Computed values

We ran r2SCAN+U on Ti7F27 in C2 and found that its cell volume per atom is 20.0 Å³ per atom. We ran GGA-PBE on ErW2B2 in C2/c and found that its mass per unit volume is 12.35 g/cc, its formation energy ΔEcp relative to the most competing phases is 320 meV per atom and its total DOS at the Fermi energy is 0.41 per eV per atom. We ran r²SCAN on Pt2TmLi7 in P6/mmm (remark: 4f moments left out) and found that its total magnetic moment per atom is 0.00 μ_B/atom. When B1 SrO is calculated with HSE, the theoretical Eg^dir is 4.89 eV. Experiment gives it a smallest direct gap of 5.79 eV (NaCl structure, 2 K, at X). We ran GGA-PBE on Cu2Li5C12 in P-6m2 and found that its mass per unit volume is 2.44 g/cc, its formation energy ΔEcp relative to the most competing phases is 45 meV per atom, its cohesive energy is 5.73 eV/atom and its total DOS at the Fermi energy is 0.22 per eV per atom. We ran r2SCAN+rVV10 on chalcopyrite AlAgTe2 and found that its mass per unit volume is 5.35 g/cc, its formation energy ΔEcp relative to the most competing phases is -32 meV per atom and its cohesive energy is 3.38 eV/atom. When TlBa2SbO6 in C2/m is calculated with DD-r2SCANH with spin-orbit coupling, the theoretical bandgap energy is 2.04 eV. When Ba2MgF6 in P-3m1 is calculated with r²SCAN, the theoretical Eg^dir is 8.46 eV. We ran r2SCAN+rVV10 on P in P6/mmm and found that its total magnetic moment per atom is 0.00 μ_B/atom. We ran r²SCAN on UO3 in P2/m and found that its cell volume per atom is 18.6 Å³ per atom. Experiment gives UO3 (Pm-3m) a volume of 18.06 Å³/atom (diffraction). When PSF3 in P2_1/c is calculated with r2SCAN+D3, the theoretical bandgap energy is 5.43 eV. When BiCaO3 in P3 is calculated with r²SCAN, the mass per unit volume is 6.86 g/cc, the cohesive energy is 4.52 eV/atom and the total DOS at the Fermi energy is 0.172 per eV per atom.